Simulation summary

At the r²SCAN level, Ag4 Ge2 Sr1 (space group Cmmm, No. 65) shows an E_form of -0.2 eV per atom.

According to r²SCAN, Cr1 Si4 Ti1 (space group P2, No. 3) has an E_form of -0.3 eV per atom.

According to r²SCAN, Heusler ScNi2Ga has an E_form of -0.6 eV per atom.

According to r²SCAN, Ca2 Na2 O13 Si5 (space group P-1, No. 2) has an E_form of -3.0 eV per atom.

According to r²SCAN+rVV10, Ba1 Ca1 Zn1 (space group P4/nmm, No. 129) has an E_form of -0.1 eV per atom.

According to r²SCAN+rVV10, Bi1 Mg2 Na3 O6 (space group C2/m, No. 12) has an E_form of -2.1 eV per atom.

At the r²SCAN+U level, ZnSnF6 (space group R-3) shows an E_form of -2.7 eV per atom.

At the r²SCAN level, Cd1 Ti1 (space group P4/nmm, No. 129) shows an E_form of -0.1 eV per atom.

At the r²SCAN+rVV10 level, Mn3 Pd7 (space group C2/m, No. 12) shows an E_form of -0.4 eV per atom.

According to r²SCAN, Sc4FeAl3 (space group Im-3m) has an E_form of -0.4 eV per atom.

At the r²SCAN+rVV10 level, Rb1 Sn3 Zn1 (space group Cmcm, No. 63) shows an E_form of -0.2 eV per atom.

At the r²SCAN+rVV10 level, Ag2 Mg1 Si1 Te4 (space group I-42m, No. 121) shows an E_form of -0.3 eV per atom.

According to r²SCAN, C4 Hf1 Nb5 (space group C2/m, No. 12) has an E_form of -0.6 eV per atom.

According to vdW-DF3-opt2, Te2 Zr1 (space group P-3m1, No. 164) has an E_form of -0.9 eV per atom. Experimentally, it has a formation enthalpy of -294.1 kJ/mol (powder, 298.15 K, fluorine combustion calorimetry).

According to HSE06, Cs1 Mg4 P3 (space group P4/mmm, No. 123) has an E_form of -0.8 eV per atom.

According to r²SCAN+U, Mn1 O4 V1 (space group Cmcm, No. 63) has an E_form of -2.2 eV per atom.